With G0W0@r²SCAN (with r²SCAN's spin-orbit coupling added), we obtain for CsGe (C2/c) a smallest direct bandgap in single-shot GW (G₀W₀) with spin–orbit effects of 2.38 eV and a computed offset of the smallest direct gap above the band gap in G0W0 with SOC of 0.02 eV. With BSE on r²SCAN, we obtain for SiSF₈ (R3) a S K-edge XLD of 2.10 Mb and an E_CBM − E_peak for the first S K-edge XANES peak (BSE) of 7.9 eV. With Boltzmann equation in r²SCAN, we obtain for Ca₂Mg(CO₃)₃ (P3̄c1) a coherence fraction κC/(κP + κC) at 300 K from r2SCAN BTE calculations of 21.00 %, a ratio of κL in the most conductive direction to that in the least conductive at 300 K (Boltzmann transport, r²SCAN) of 1.07, a κ_lat along the lowest-conductivity axis (T = 300 K, BTE, r²SCAN) of 3.07 W/m·K, an average phonon broadening relative to mode frequency at 300 K from the BTE with the r2SCAN functional of 3.00 % and a directionally averaged lattice contribution to the thermal conductivity at 300 K (DFT, r2SCAN) of 3.22 W/m·K. Calculations on Cs₃LiZnGaSb₃ (P6̄) with r2SCAN yield a Vzz(Ga) of 14.99 10²¹ V/m², an asymmetry parameter of the electric field gradient at the gallium site of 0.00, a ν_NQR(⁶⁹Ga) of 30.99 MHz and a ⁶⁹Ga quadrupole coupling constant of 61.97 MHz. Calculations on CaHo₆FeNi₈Sb₈ (F4̄3m) with r2SCAN (remark: 4f moments left out; the magnetic order is undecided) yield a largest atomic magnetic moment of 3.43 Bohr magnetons, a μ_0M_s of 0.00 T, an absolute DOS spin polarization at EF of 0.00 % and an energy change from FM to the most stable non-FM ordering of -3 meV per magnetic atom. With r²SCAN+U, we obtain for K₂Ba₂FeNb₃O₁₂ (R3m) a largest atomic magnetic moment of 4.06 Bohr magnetons, a μ_0M_s of 0.00 T and an energy change from FM to the most stable non-FM ordering of -22 meV per magnetic atom. With r²SCAN+rVV10, we obtain for Rb₈Ge₄Sb₄O₃S₁₃I₄ (P1) a mass density of 3.73 g/cm^3, an E_hull (compound itself excluded from the hull) of 57 meV atom⁻¹ and a cohesive energy (E_coh) of 3.51 eV/atom. Calculations on WFe₂B₂ (Cmmm) with r2SCAN yield a computed electronic band gap of 0.0 eV. Calculations on the (011̄4) BiTe₄I surface (P3m1) with r2SCAN yield a surface energy γ of 0.2 J/m2. Calculations on Ba₆Lu₂Te₃O₁₈ (R3̄m) (temperature: 300) with Boltzmann equation in PET-MAD, on a structure that the potential relaxed and DFT didn't yield a directionally averaged lattice contribution to the thermal conductivity at 300 K (MLFF + BTE) of 2.52 W/m·K, a maximum directional lattice thermal conductivity κ_lat at T = 300 K (BTE with MLIP force constants) of 2.68 W/m·K, a lattice thermal conductivity along the least conductive direction at 300 K (BTE, machine-learned potential) of 2.21 W/m·K, a max-to-min anisotropy ratio of the phonon thermal conductivity at 300 K from BTE calculations with a machine-learned force field of 1.22, an average lattice thermal conductivity without isotope scattering at 300 K from the Boltzmann transport equation with a machine-learned interatomic potential of 2.59 W/m·K and a mean relative phonon linewidth at 300 K (BTE, machine-learning potential) of 1.79 %. Calculations on Bi4As2S3 (P-3m1) with HSE06+D3 yield an E_form of -0.2 eV/atom. Calculations on Ba2In3GaP4 (P3m1) (start: r²SCAN, carriers: holes) with G0W0@r²SCAN, with spin-orbit coupling where it matters, at 300 K yield a DOS mass of holes mdh from G0W0 quasiparticle bands of 0.24 mₑ. Calculations on the (015) surface of CuSbTe2 (Pnma) with r2SCAN yield a surface energy γ of 0.2 J/m2. With r2SCAN, we obtain for MgBe3Se4 (P-43m) a mass density of 3.93 g/cm^3, an E_hull (compound itself excluded from the hull) of 77 meV atom⁻¹ and a cohesive energy (E_coh) of 3.90 eV/atom. Calculations on TiTaC₂ (I4₁/amd) with G0W0@r²SCAN yield a hot-electron lifetime at 2 eV (G0W0) of 6.9 fs, a G0W0 electron inelastic scattering length at 2 eV of 2.5 nm, a G0W0 electron inelastic scattering length at 5 eV of 1.0 nm, a G0W0 hole lifetime at 2 eV of 15.6 fs and an inelastic mean free path (IMFP) of 2 eV holes from G₀W₀ of 11.8 nm. Calculations on the (101̄3) ThBeSi surface (P6₃/mmc) with r2SCAN yield a surface energy γ of 1.8 J/m2. Calculations on Cd4SbPI2 (Pc) (temperature: 300) with Boltzmann equation in r²SCAN+rVV10 yield an average phonon broadening relative to mode frequency at 300 K from the BTE with the r2SCAN functional of 8.50 %. Calculations on Mg₄BeSi₁₀O₂₅ (Ccc2) with r2SCAN (remark: without LO-TO splitting) yield an ω_max(Γ) of 1253 cm⁻¹. Calculations on ordered ZnIn₃.₇₅Ga₀.₂₅ON₄ (P1) with r²SCAN+rVV10 with the gap of HSE06, with independent particles yield an optical constant k of the film at 193 nm of 1.19 and a real part of the film's complex refractive index at 193 nm of 2.22. With r2SCAN, we obtain for Cs3VSe4 (Pnma) an E_form of -1.3 eV/atom. Calculations on copper pyrovanadate (Cu₂V₂O₇) (P1̄) with r²SCAN+U yield a largest atomic magnetic moment of 0.72 Bohr magnetons, a μ_0M_s of 0.00 T and an energy change from FM to the most stable non-FM ordering of -4 meV per magnetic atom. Experimentally, Cu2V2O7 (Fdd2) has an ordered moment of 0.93 μB (for Cu, neutron diffraction). With PBEsol, with HSE06's band energies, we obtain for Cu2O (Pn-3m) (carriers: electrons) a μe (best axis, full e–ph matrix elements) of 330 cm²/Vs, an electron mobility weighted by the density-of-states effective mass to the power 3/2 of 260 cm²/Vs, a momentum relaxation time τm of electrons of 160 fs, a magnitude of the thermoelectric power α for electron doping of 10¹⁸ cm⁻³ within that model of 430 μV/K, an acoustic phonon contribution to electron resistivity (to the nearest 5%) of 15 % and a m*_DOS (electrons, HSE06 bands) of 0.85 mₑ. Calculations on Sn2GeTe3 (P3m1) (temperature: 300) with r²SCAN+rVV10 yield a κph ∥ c (300 K, BTE, r2SCAN) of 1.10 W/m·K. Calculations on Cu5Sc3Se7 (P3) with r²SCAN+rVV10 yield an atomic volume of 19 Å³ per atom.